At the MACE-MPA-0 (machine-learned potential) level, AgCu2Sn (space group Cmcm) shows a bulk elastic modulus of 87 GPa.
At the GFN1-xTB (tight binding) level, Al₃GaIn₂P₆ (space group Cm) shows a bulk elastic modulus of 70 GPa.
At the PBE+D3(BJ) level, ordered Mg₀.₅Zn₀.₂₅Cd₀.₂₅Cl₂ (space group P-1) shows a bulk elastic modulus of 22 GPa.
According to PET-OMat-S (machine-learned potential), AuCu₂Ni (space group P2/m) has a bulk elastic modulus of 154 GPa.
At the SevenNet-0 (machine-learned potential) level, Mn₃NiO₈Ti₂ (space group R-3m) (remark: not the ground state) shows a bulk elastic modulus of 151 GPa.
According to DFT (PBE), zircon-type yttrium arsenate has a bulk elastic modulus of 123 GPa. In the lab, it shows a bulk modulus of 142 GPa (zircon, powder, 300 K, high-pressure XRD).
At the PET-MAD-S 1.6 (machine-learned potential) level, Al₅As₅GaIn₂N₃ (space group Pm) shows a bulk elastic modulus of 90 GPa.
At the MACE-MPA-0+D3(BJ) (machine-learned potential) level, ordered W₀.₅Mo₀.₅Se₁.₅S₀.₅ (space group P3m1) shows a bulk elastic modulus of 56 GPa.
At the DFT (PBE) level, HgRu₂Si (space group P4/mmm) shows a bulk elastic modulus of 191 GPa.
According to PET-MAD-S 1.6 (machine-learned potential), Ag₃BrCrO₄ (space group P4/nmm) has a bulk elastic modulus of 58 GPa.
At the SevenNet-0 (machine-learned potential) level, Mn₃NiTe₄ (space group P2/m) shows a bulk elastic modulus of 52 GPa.
At the PET-OMat-S (machine-learned potential) level, FeNiF4 (space group Cmmm) shows a bulk elastic modulus of 100 GPa.
According to DFT (r2SCAN), Ta (tantalum) (space group Im-3m) has a bulk elastic modulus of 202 GPa. Measurements on it find a bulk modulus of 200 GPa (298 K, isothermal).
According to PET-OMAD-S+D3(BJ) (machine-learned potential), ordered BiSbS₀.₅TeSe₁.₅ (space group Pm) has a bulk elastic modulus of 45 GPa.
According to DFT (PBE), Al₂BiLuO₆ (space group R3) has a bulk elastic modulus of 144 GPa.
At the PET-OMat-S (machine-learned potential) level, CaMnCoP2 (space group I-4m2) shows a bulk elastic modulus of 74 GPa.
According to MACE-MPA-0 (machine-learned potential), ordered AlP₀.₂₅As₀.₇₅ (space group Cm) has a bulk elastic modulus of 88 GPa.
According to EAM (force field), Al₈TaTi (space group P2/m) (remark: doubtful: it relaxed to a cell whose proportions differ from the given one's by over 8%) has a bulk elastic modulus of 63 GPa.
At the SevenNet-0 (machine-learned potential) level, ScInSi2O7 (space group C2) shows a bulk elastic modulus of 150 GPa.
At the DFT (PBE) level, ordered LuAl₀.₅Ga₀.₅O₃ (space group R3) shows a bulk elastic modulus of 143 GPa.
According to PET-OMat-S (machine-learned potential), ordered Cd₀.₇₅Zn₀.₂₅Se₀.₅Te₀.₅ (space group Cm) has a bulk elastic modulus of 41 GPa.
According to PET-MAD-S 1.6 (machine-learned potential), CN₂Nb₂Ta (space group Imm2) has a bulk elastic modulus of 283 GPa.
According to MACE-MPA-0 (machine-learned potential), C₆Si₅Sn (space group Cm) has a bulk elastic modulus of 190 GPa.
According to DFT (r2SCAN), InO₃Sc (space group R3c) has a bulk elastic modulus of 182 GPa.